| Compound | Symmetry | System | Theory | Elastic-constant Debye temperature TD [K] | experiment |
|---|---|---|---|---|---|
| PbCaF4 | R-3m, No. 166 | - | GGA-PBEsol | 295.8 | - |
| CsCl-type MgSc | - | - | GGA-PBE | 400.5 | - |
| perovskite RbMnF3 | - | - | GGA-PBEsol | 357.0 | Debye temperature 376.7 K (perovskite (cubic), 300 K, from elastic constants, from room-temperature elastic constants, Hill average, ultrasonic pulse) |
| α-Ti | - | - | GFN1-xTB (tight binding) | 454.8 | Debye temperature 425 K (hcp, calorimetric, low-temperature limit, critically evaluated) |
| TiSiO4 | Cmmm, No. 65 | fixed GeSiO4 cell | GGA-PBEsol | 848.4 | - |
| ZrGeN2 | P4/mmm, No. 123 | - | GGA-PBEsol | 509.5 | - |
| InGaP2 | P3m1, No. 156 | - | GGA-PBE | 340.3 | - |
| Sn2Ge5Si5 | P1, No. 1 | - | GFN1-xTB (tight binding) | 322.7 | - |
| LiBi | P4/mmm | - | r²SCAN | 159.4 | Debye temperature 133 K (calorimetric, T^3 term of low-temperature heat capacity in 1 kOe) |
| dhcp Al | - | - | MEAM (force field) | 443.2 | Al (Fm-3m): Debye temperature 428 K (referred to 0 K) |
| Pd3Fe | Pmmn | - | MEAM (force field) | 284.3 | - |
| CdCuO2 | P4/mmm, No. 123 | - | GGA-PBE | 374.2 | - |
| InNaO | P4/mmm, No. 123 | - | GGA-PBE | 332.9 | - |
| Y2InGaO6 | P-6m2, No. 187 | - | GGA-PBEsol | 471.7 | - |
| SnGe3Si2N8 | Pm | - | PET-OMat-S (machine-learned potential) | 557.3 | - |
| ZnGeTe2 | R-3m, No. 166 | - | LDA | 237.3 | - |
| KAg2Cl3 | Immm, No. 71 | - | GGA-PBEsol | 147.2 | - |
| SiGe | P3m1, No. 156 | - | GGA-PBEsol | 439.9 | - |
| MoAlN2 | P3m1, No. 156 | - | GGA-PBE | 544.3 | - |
| HfTaSi2 | P4/mmm, No. 123 | - | LDA | 324.5 | - |
| GaAl4P5 | Cm | - | PET-OMAD-S+D3(BJ) (machine-learned potential) | 481.2 | - |
| ZrGeO4 | I-4m2, No. 119 | - | GGA-PBE | 460.4 | - |
| monoclinic HfO2 | - | - | GGA-PBEsol | 462.6 | Debye temperature 484 K (polycrystal, from elastic constants, from sonic-resonance elastic moduli) |
| In2Al2AsSb3 | Pmm2 | - | SevenNet-l3i5 (machine-learned potential) | 200.9 | - |
| Mg3CdZn2Se6 | P3m1, No. 156 | - | GGA-PBEsol | 229.2 | - |
| rock salt GeTe | - | - | LAK | 275.4 | GeTe (rhombohedral, R3m): Debye temperature 215.3 K (ceramic, 300 K, from elastic constants, derived from ultrasonic sound velocities) |
| Pt3Fe | Pm-3m, No. 221 | fixed Ni3Fe cell | GGA-PBE | 506.1 | - |
| Ga4PSb3 | Pmm2 | - | GGA-PBEsol | 281.5 | - |
| ZrN | P6_3/mmc, No. 194 | - | GGA-PBEsol | 669.3 | ZrN (B1, Fm-3m): Debye temperature 515 K (calorimetric, computed per mole of metal atoms only, low-temperature specific heat) |
| GaAl2As2Sb | P3m1 | - | r²SCAN | 339.9 | - |
| InScAl2N4 | P3m1, No. 156 | - | GGA-PBE | 571.3 | - |
| Ni | - | - | AM05 | 516.5 | Debye temperature 440 K (calorimetric, low-temperature limit) |